Computed values

Formula  Space group  Functional  Remark  ω_max(Γ) [cm-1]  experiment
BAl2PAs2  P3m1  PBEsol  without LO-TO splitting  630  -
IrSn2  Fm-3m  PET-OMAD-S (machine-learned potential)  without LO-TO splitting  153  -
hexagonal InGaO3  P63/mmc  PBE+D3(BJ)  without LO-TO splitting  646  -
TaWMoN3  P3m1  SevenNet-0 (machine-learned potential)  without LO-TO splitting  633  -
BAlP2  P3m1  RPBE  without LO-TO splitting  677  -
marcasite FeS2  Pnnm  PBEsol  without LO-TO splitting  481  highest zone-centre phonon = 455 cm⁻¹ (Raman scattering)
B2 ScRu  Pm-3m  r2SCAN  without LO-TO splitting  213  -
rock-salt RbCl  -  PET-OMAD-S (machine-learned potential)  without LO-TO splitting  111  RbCl (Fm-3m): highest zone-centre phonon = 118 cm⁻¹ (film, far-infrared transmission)
PbPtSeTe  R3m  PET-OMAD-S (machine-learned potential)  without LO-TO splitting  173  -
SrTl  Pm-3m  PET-OMAD-S (machine-learned potential)  without LO-TO splitting  90  -
In3P2Sb  Imm2  PBEsol  without LO-TO splitting  315  In3P2Sb (alloy, F-43m): highest zone-centre phonon = 295 cm⁻¹ (film, room-temperature Raman scattering)
delafossite CuGaO2  R-3m  PBEsol  without LO-TO splitting  705  highest zone-centre phonon = 729 cm⁻¹ (rhombohedral delafossite, Raman spectroscopy)